Task: estimate the r2SCAN meta-GGA result for intermetallic FeNi (R-3m, #166).
Answer: largest atomic moment 2.91 μB, magnetisation 1.83 T, size of the spin polarisation at Fermi level 71 % and lead of parallel spins over the best other order 73 meV per magnetic atom
Experimentally, FeNi (Fm-3m) has a saturation magnetisation of 1.6 T (300 K, saturation flux density, quasi-static). Experimentally, FeNi (alloy, Fm-3m) has an ordered moment of 2.6 μB (for Fe, neutron diffuse scattering).